Simulation summary

Within PET-OMat-S (machine-learned potential), La2TiScO6 (lanthanum titanium scandium oxide) in P4/mmm, #123 is found to have a cell volume per atom of 13.0 Å³/atom.
In4TeSeS2 in Fmm2, #42 was studied in MACE-MPA-0 (machine-learned potential), where its cell volume per atom equals 30.0 Å³/atom.
ordered Cd0.5Zn0.5S in Ima2, #46 was studied in PBE, where its cell volume per atom equals 23.0 Å³/atom.
Within SevenNet-l3i5 (machine-learned potential), Ga2InHf2N5 in R-3m is found to have a cell volume per atom of 12.6 Å³/atom.
Zn3MoN4 in Pm was studied in r²SCAN, where its cell volume per atom equals 12.4 Å³/atom. Measurements on Zn3MoN4 (Pmn21) find a volume of 12.33 Å³/atom (295 K, diffraction).
Within PET-OMAD-S (machine-learned potential), rutile germanium(IV) oxide in P42/mnm, #136 (P = 4 GPa) is found to have a cell volume per atom of 9.3 Å³/atom. Experiment gives GeO2 (P42/mnm) at ambient pressure a volume of 9.20 Å³/atom (diffraction).
Sr2ZrTiO6 (strontium zirconium titanium oxide) in P4mm, #99 (P = 6 GPa) was studied in PET-MAD-S 1.6 (machine-learned potential), where its cell volume per atom equals 12.7 Å³/atom.
Within PET-OMAD-S (machine-learned potential), TiTaSiGe in Pmmm, #47 (+1% strain applied along the [100] axis) is found to have a cell volume per atom of 15.5 Å³/atom.
Within PET-MAD-S 1.6 (machine-learned potential), Nb2CSi in R-3m is found to have a cell volume per atom of 14.1 Å³/atom.
Ni4N in Pm-3m was studied in PBEsol, where its cell volume per atom equals 9.9 Å³/atom.
Within PBE+U, Cs3CoGe2O7 in C2/c, #15 is found to have a cell volume per atom of 21.0 Å³/atom.
Within PBE, KLaZrTiO6 in P2/m, #10 (P = 1.5 GPa) is found to have a cell volume per atom of 13.1 Å³/atom.
Co3NiSi4 (cobalt nickel silicide) in R3, #146 (+1.2% strain applied along the [0001] axis) was studied in PET-MAD-S 1.6 (machine-learned potential), where its cell volume per atom equals 10.6 Å³/atom.
SrCaCu2Sb2 (strontium calcium copper antimonide) in P-3m1, #164 (+2% strain applied along the [0001] axis) was studied in PBE, where its cell volume per atom equals 25.5 Å³/atom.
Within PBEsol, B3 aluminium antimonide (P = 1.5 GPa) is found to have a cell volume per atom of 28.3 Å³/atom. In experiments on AlSb (F-43m) at ambient pressure, the volume is 28.86 Å³/atom (diffraction).
ScYAl4N6 (scandium yttrium aluminum nitride) in Cm, #8 was studied in rev-vdW-DF2, where its cell volume per atom equals 12.1 Å³/atom.
Sn2BiNbO6 in P4/mmm was studied in PBE, where its cell volume per atom equals 15.4 Å³/atom.
Within r²SCAN, ordered Sn0.25Si0.75 in R-3m, #166 is found to have a cell volume per atom of 23.4 Å³/atom.
Within PBEsol, Zn2HfSnO6 (zinc hafnium tin oxide) in R3, #146 (+1% strain applied along the [11-20] axis) is found to have a cell volume per atom of 11.4 Å³/atom.
TiO2 (titanium(IV) oxide) in P3221, #154 was studied in rigid-ion Morse (force field), where its cell volume per atom equals 19.2 Å³/atom. When TiO2 (P42/mnm) is measured, the volume is 10.41 Å³/atom (diffraction).
cubic stannous telluride was studied in r²SCAN, where its cell volume per atom equals 32.3 Å³/atom. As measured, it has a volume of 31.11 Å³/atom (diffraction).
NbMo2CrN4 (niobium molybdenum chromium nitride) in P2/m, #10 was studied in MACE-MPA-0 (machine-learned potential), where its cell volume per atom equals 9.9 Å³/atom.
W3MoO12 in Pmm2 (+0.75% biaxial strain in the (001) plane) was studied in PBE, where its cell volume per atom equals 14.5 Å³/atom.
ordered Ga0.75Al0.25P in R3m, #160 (P = 4.5 GPa) was studied in PET-OMat-S (machine-learned potential), where its cell volume per atom equals 19.8 Å³/atom.